Simulation summary

NaAlSe$_2$ (C2/c, no. 15), +0.8% biaxial strain in the (001) plane / HSE06 / lowest Γ-point phonon frequency excluding acoustic modes (imaginary reported as negative): 56.75 1/cm
WMoSn (I4/mmm, no. 139) / HSE06 / theoretical band gap E$_g$: 0.0 eV
delta′-NbN, +1% biaxial strain in the (11-20) plane / SCAN / cell volume per atom: 11 Å^3/atom; vs observed: unstrained NbN (P63/mmc): volume = 10.55 Å³/atom (diffraction)
TiMoNiAl (F-43m) / PET-OMat-S (machine-learned potential) (remark: without LO-TO splitting) / highest Γ-point phonon frequency: 307 1/cm
La$_2$Ni$_2$GeAs (P-6m2, no. 187) / PBEsol / cell volume per atom: 20 Å^3/atom
TaB$_2$ (Pmmn, no. 59) / MACE-MPA-0 (machine-learned potential) / lowest Γ-point phonon frequency excluding acoustic modes (imaginary reported as negative): 127.2 1/cm
HfTaIn$_4$ (P4/mmm, no. 123), -1% biaxial strain in the (001) plane / MACE-MPA-0 (machine-learned potential) / lowest Γ-point phonon frequency excluding acoustic modes (imaginary reported as negative): 56.77 1/cm
AlPbO3 (P-31m), +1% uniaxial strain along [11-20] / HSE06 / strain averaged over the two transverse directions: -0.271 %
Sc$_3$GaN$_4$ (Pmmm, no. 47) / LDA / theoretical band gap E$_g$: 0.3 eV
Ti$_3$Cu$_4$Ga$_2$ (P-62m, no. 189) / PBEsol / lowest Γ-point phonon frequency excluding acoustic modes (imaginary reported as negative): 94.21 1/cm / phonon-induced electrical resistivity parallel to the basal plane at 300 K: 89.21 μΩ-cm / c-axis resistivity due to electron-phonon scattering at 300 K: 25.99 μΩ-cm / total EPC strength λ: 0.289 / electronic MFP λ$_e$ (T = 300 K): 4.680 nm
CaHfO$_3$ (R3c, no. 161) / MACE-MPA-0 (machine-learned potential) / cell volume per atom: 13 Å^3/atom
KSnFI2 (P21/m) / evGW@r²SCAN / theoretical minimum vertical band gap: 4.505 eV
Mg$_4$RhPd$_2$Au (R-3m, no. 166), +2% uniaxial strain along [0001], other dimensions held / HSE06 / average DOS within approximately ±0.2 eV of the Fermi level: 0.369 states/eV per atom / energy difference ΔE with respect to the unstrained lattice: 3.626 meV atom⁻¹ / applied uniaxial stress (σ > 0 for tension): 3.470 GPa
YRhPdZn (F-43m) / HSE06 / cell volume per atom: 17 Å^3/atom
SrLaAg$_2$Si$_2$ (P-3m1, no. 164) / r2SCAN (remark: without LO-TO splitting) / highest Γ-point phonon frequency: 269 1/cm
ScAgCr2O8 (I-4m2), at 7.5 GPa / HSE06 / theoretical minimum vertical band gap: 1.392 eV
Ba$_2$MgS$_3$ (Immm, no. 71) / PET-OMAD-S (machine-learned potential) / ΔE$_f$: -1.8 eV atom⁻¹
LiMgPtBi (F-43m) / TM / ΔE$_f$: -0.4 eV atom⁻¹
NbRuMo$_2$ (F-43m, no. 216) / HSE06 / B$_0$: 275 GPa
Sr$_2$AuP (Fm-3m, no. 225) / LDA (VWN) / average electron effective mass: 0.14 m_e
Sc$_4$Se$_5$S (Fdd2, no. 43) / vdW-DF3-opt2 / theoretical band gap E$_g$: 0.5 eV
NbVMo$_4$ (Cmmm, no. 65) / PBEsol / lowest Γ-point phonon frequency excluding acoustic modes (imaginary reported as negative): 187.0 1/cm / total EPC strength λ: 0.280 / electronic MFP λ$_e$ (T = 300 K): 15.58 nm
HfRuPdGa (I-4m2, no. 119) / PBEsol / elastic tensor component C$_{13}$: 164.4 GPa / elastic tensor component C$_{33}$: 269.7 GPa / elastic tensor component C$_{44}$: 88.60 GPa / intraband plasma frequency ω$_p$ (isotropic average): 4.754 eV / basal-plane Drude plasma energy ħω_p: 1.794 eV / c-axis Drude plasma frequency: 7.833 eV
TiFe$_2$Co$_2$Au (Imm2, no. 44), +1% biaxial strain in the (001) plane / PBEsol (remark: doubtful; without LO-TO splitting) / highest Γ-point phonon frequency: 352 1/cm
BaZn$_2$Si (R-3m, no. 166) / MACE-MPA-0 (machine-learned potential) / B$_0$: 40 GPa
VMo$_3$ (Immm, no. 71) / PBEsol / cell volume per atom: 15 Å^3/atom
Ti$_2$AlC (R3m, no. 160) / r2SCAN / crystallographic density D$_x$: 4.035 g/cc / ⟨d$_{NN}$⟩: 2.297 angstrom / a-axis length: 3.049 angstrom / unit-cell parameter c: 20.66 angstrom / mean distance between the titanium site and the 3 closest atoms: 2.101 angstrom; vs observed: Ti2AlC (P63/mmc): density = 4.11 g/cm³
ZrZnAl2 (P4/mmm) / optB88-vdW (remark: without LO-TO splitting) / highest Γ-point phonon frequency: 321 1/cm
CoGe2I6 (C2/m) / PBEsol+DMFT / largest local d moment surviving at long times in the paramagnet: 2.942 Bohr magnetons / maximum equal-time d-shell moment: 2.954 Bohr magnetons
Ti$_2$Ru$_3$IrAl$_2$ (I-4m2, no. 119) / HSE06 / cell volume per atom: 14 Å^3/atom
TaAu$_2$ (P6/mmm, no. 191) / PBEsol (remark: without LO-TO splitting) / highest Γ-point phonon frequency: 180 1/cm
Ti$_3$ReNi$_2$ (P4/mmm, no. 123), -1.5% uniaxial strain along [100] / HSE06 / average DOS within approximately ±0.2 eV of the Fermi level: 0.708 states/eV per atom / energy difference ΔE with respect to the unstrained lattice: 2.605 meV atom⁻¹ / applied uniaxial stress (σ > 0 for tension): -4.120 GPa